Computed values

Task: estimate the DFT-PBEsol result for NbTi (R3̄m, #166).
Answer: density ρ 6.931 g/cm³, mean nearest-neighbour distance 2.794 Å, a-axis lattice constant 9.144 Å and lattice parameter c 5.589 Å

Task: estimate the DFT-PBE result for Zr₃Nb₂N₅ (R3̄m, #166).
Answer: formation energy -1.42 eV per atom

Task: estimate the DFT-PBE result for Re (P6₃/mmc, #194) (+1% uniaxial strain along [0001]) (remark: without LO-TO splitting).
Answer: highest-frequency Γ mode without LO–TO splitting 166 cm^-1

Task: estimate the DFT-PBE result for FeCaOS (Cmc2₁, #36) (-0.5% biaxial strain in the (001) plane).
Answer: a-axis lattice constant 3.727 Å, b-axis lattice constant 6.483 Å, lattice parameter c 11.15 Å, density ρ 3.550 g/cm³, mean nearest-neighbour distance 2.078 Å and shortest O nearest-neighbour distance 1.881 Å

Task: estimate the DFT-r2SCAN result for VNbTi₂N₄ (Pmmm, #47) (-1% biaxial strain in the (001) plane).
Answer: calculated electronic band gap 0.00 eV

Task: estimate the GFN1-xTB (tight binding) result for Si₇C₃Ge₄ (Imm2, #44) (at 10 GPa).
Answer: density of electronic states g(E) within roughly 0.4 eV on either side of the Fermi level 0.077 states/eV per atom

Task: estimate the PET-OMat-S (machine-learned potential) result for GeSi₅C₂ (R3m, #160) (-1% biaxial strain in the (0001) plane).
Answer: strain-induced change in total energy 0.943 meV/atom and average in-plane normal stress (+ tensile, − compressive) -0.639 GPa

Task: estimate the GW (G0W0@PBEsol) result for ZnMgO₂ (P6̄m2, #187).
Answer: calculated smallest direct gap 3.805 eV
Experiment gives ZnMgO2 (alloy, P63mc) a band gap of 4.5 eV (film).